First-principles data

formula & space group & expt. & functional & theoretical band gap E$_g$ [eV] \\
\hline
InBiS$_3$ & Pnma & InBiS3 (Pnma): band gap = 1.3 eV (film, 500 nm, optical absorption) & r2SCAN+rVV10 & 1.7 \\